{"formula": "tetragonal Ga₂PAs", "sg": "P4̄m2, no. 115", "xc": "r²SCAN", "static dielectric constant": 12.4}
{"formula": "LiScS2", "sg": "R-3m", "case": "-3% biaxial strain in the (0001) plane", "xc": "PBEsol", "static dielectric constant": 18.4}
{"formula": "tetragonal sodium orthovanadate", "sg": "I4̄2m, no. 121", "case": "+2.4% biaxial strain in the (001) plane, other dimensions held", "xc": "PBEsol", "static dielectric constant": 6.0}
{"formula": "orthorhombic AlGa₅P₆", "sg": "C222, no. 21", "case": "-2.4% biaxial strain in the (001) plane", "xc": "r²SCAN", "static dielectric constant": 10.9}
{"formula": "hexagonal aluminum arsenide", "sg": "P6₃mc, no. 186", "case": "on the lattice of AlP", "xc": "PBE", "static dielectric constant": 10.7, "measured": "unstrained AlAs (zincblende, F-43m): static permittivity 10.1 (300 K)"}
{"formula": "Cs2NaAlCl6", "sg": "Fm-3m", "xc": "PBEsol", "static dielectric constant": 7.3}
{"formula": "alpha-quartz-type carbon dioxide", "case": "at 2.5 GPa", "xc": "PBEsol", "static dielectric constant": 8.2, "measured": "CO2 (Pa-3) at ambient pressure: static permittivity 2.12 (polycrystal, 96% dense, time-domain reflectometry)"}
{"formula": "tetragonal Al₂Ga₃InN₆", "sg": "P4̄m2, no. 115", "case": "+3% biaxial strain in the (001) plane, other dimensions held", "xc": "PBE", "remark": "doubtful", "static dielectric constant": 12.0}
{"formula": "rutile GeO2", "sg": "P42/mnm", "case": "+1% biaxial strain in the (001) plane", "xc": "PBEsol", "static dielectric constant": 14.8, "measured": "unstrained GeO2 (P42/mnm): static permittivity 14.5 (single crystal, in the basal plane, infrared reflectance)"}
{"formula": "trigonal InY₂N₃", "sg": "P3̄m1, no. 164", "case": "at 10 GPa", "xc": "PBEsol", "static dielectric constant": 35.8}
{"formula": "B1 aluminum nitride", "xc": "LDA", "static dielectric constant": 17.1, "measured": "AlN (P63mc): static permittivity 9.1 (zero frequency)"}
{"formula": "rock-salt cesium chloride", "sg": "Fm3̄m, no. 225", "case": "+1% uniaxial strain along [111], other dimensions held", "xc": "PBEsol", "static dielectric constant": 6.2, "measured": "unstrained CsCl (Pm-3m): static permittivity 7.2"}